Calculated properties

According to PET-MAD-S 1.6 (machine-learned potential), orthorhombic Nb3HfBe8 [Fmmm] has an average volume per atom of 11.9 A^3/atom. According to DFT-PBEsol, tetragonal SnCdSeTe [I-4m2] has an average volume per atom of 26.6 A^3/atom. According to SevenNet-l3i5 (machine-learned potential), Mg6TiS8 [Fm-3m] has an average volume per atom of 18.8 A^3/atom. According to DFT-PBEsol, tetragonal Zn4CdO5 [I4/mmm] has an average volume per atom of 10.5 A^3/atom. According to DFT (LDA), monoclinic SrO4 [C2/c] has an average volume per atom of 11.5 A^3/atom. According to MACE-MPA-0 (machine-learned potential), tetragonal TaBiPb2O6 [P4/mmm] has an average volume per atom of 15.6 A^3/atom. At the PET-OMAD-S (machine-learned potential) level, orthorhombic Hg4CdSTe4 [Imm2] shows an average volume per atom of 32.5 A^3/atom. According to OFR2, tetragonal Al2CuMo [P4/mmm] (+2.4% isotropic strain within the (100) plane) has an average volume per atom of 14.0 A^3/atom. According to DFT-PBEsol, anti-NiAs-type NbN (pressurized to 1.5 GPa) has an average volume per atom of 10.6 A^3/atom. Measurements on NbN (P63/mmc) at ambient pressure find a volume of 10.55 Å³/atom (diffraction). According to DFT-PBEsol, monoclinic NpNa5O6 [C2/m] has an average volume per atom of 12.9 A^3/atom. When NpNa5O6 (C2/m) is measured, the volume is 13.07 Å³/atom (298 K, diffraction). According to BEEF-vdW, tetragonal Cd3AuRh4 [P4/mmm] has an average volume per atom of 17.1 A^3/atom. According to SevenNet-0 (machine-learned potential), LaAuAl [P-6m2] has an average volume per atom of 24.5 A^3/atom.